Formula  Space group  Case  observed  Theory  Remark  Result
Y₂La₂ON₃  Pm, monoclinic  -  -  r2SCAN  -  V/N 16.2 Å³ per atom
Sr4SbPBr2  I-4m2  -  -  DD-PBE0  -  calculated lowest direct band-gap energy E_dir 2.214 eV
L12 Fe3Pt  Pm-3m  +1.2% biaxial strain in the (110) plane  unstrained Fe3Pt (Pm-3m): ordered moment 2.7 μB (for Fe)  TM  -  D(E) averaged from about 0.2 eV below to about 0.2 eV above EF 1.000 states/eV per atom; mean Fermi speed 3.203 10⁵ m/s; electron spin polarization in an energy window around EF -64.53 %; maximum local spin moment 2.767 μB; strain energy per atom 1.094 meV/atom; mean biaxial stress (tension positive) 1.557 GPa
CuAgZn2  Fm-3m  -  -  revTPSS  -  V/N 13.6 Å³ per atom
Ba₄SbICl₄  Cm, monoclinic  -  -  PBEsol  -  V/N 37.1 Å³ per atom
Y₂ZnNi₃  R3̄m, rhombohedral  -  -  r2SCAN  without LO-TO splitting  highest optical phonon frequency at Γ 248 1/cm
WFeIrRh  I-4m2  -  -  HSE06  -  formation energy per atom -0.31 eV/atom
Eu3Mg2Cu2P4  P-3m1  -  -  HSE12s  doubtful  calculated bandgap 0.45 eV
Sr6SbAs2Br3  C2/m  -  -  PBEsol  -  V/N 33.1 Å³ per atom
B₃PAsSb  Cm, monoclinic  uniaxial strain ε = +0.8% along [100]  -  HSE06  -  calculated lowest direct band-gap energy E_dir 1.677 eV
ordered Sn₀.₂Ge₀.₈S₀.₂Se₀.₈  R3m, rhombohedral  -  -  HSE06  -  calculated bandgap 0.58 eV
AgGaSn  Fmmm, orthorhombic  -  -  PET-OMat-S (machine-learned potential)  -  formation energy per atom 0.03 eV/atom
ordered AgAlTe₀.₅Se₁.₅  C2, monoclinic  -  -  PBEsol  doubtful  mean electronic dielectric constant ε∞ 7.887; long-wavelength refractive index n∞ averaged over polarisation directions 2.808
PbSnSe2  P4/mmm  +0.8% biaxial strain in the (001) plane  -  sX-LDA  -  V/N 27.7 Å³ per atom
Sn₂ZrS₄Se₂  P3m1, trigonal  -  -  r2SCAN+D3(BJ)  -  V/N 23.9 Å³ per atom
ScGa2N3  Imm2  -  -  r2SCAN  -  formation energy per atom -0.99 eV/atom
B1 cadmium selenide  -  (001) biaxial strain, ε = -1%  -  optB86b-vdW  -  D(E) averaged from about 0.2 eV below to about 0.2 eV above EF 0.313 states/eV per atom; mean Fermi speed 4.024 10⁵ m/s; strain energy per atom 2.100 meV/atom; mean biaxial stress (tension positive) -1.362 GPa
NbPdGa  I4mm, tetragonal  -  -  PBEsol  -  elastic stiffness constant C13 156.5 GPa; elastic stiffness constant C33 251.1 GPa; elastic stiffness constant C44 111.8 GPa; orientationally averaged unscreened plasma frequency 4.555 eV; ħω_p,ab 4.786 eV; Drude ħω_p (c-axis component) 4.054 eV
ordered ZrRhAs₀.₅P₀.₅  P4̄m2, tetragonal  -  -  r2SCANh  -  calculated bandgap 1.89 eV
TaSi₇C₂Ge₆  Imm2, orthorhombic  -  -  HSE06  -  V/N 18.7 Å³ per atom
CaPt₄Ag  F4̄3m, cubic  -  -  PBEsol  -  electrical resistivity at 300 K 27.8 uOhm cm
V₂Fe  Fmmm, orthorhombic  -  -  r2SCAN+rVV10  doubtful  V/N 12.4 Å³ per atom
ScRuCo2C  P4/mmm  +2% biaxial strain in the (001) plane  -  PBEsol  -  net magnetization 0.19 Bohr magnetons per atom
Pb₃Zr₂HfO₉  P3m1, trigonal  -  -  PBEsol  -  hole effective mass (harmonic mean over directions) 0.873 m_e; Hill-averaged shear modulus GH 57.09 GPa; Hill-averaged Young's modulus 149.8 GPa; elastic stiffness constant C11 238.9 GPa; elastic stiffness constant C12 105.3 GPa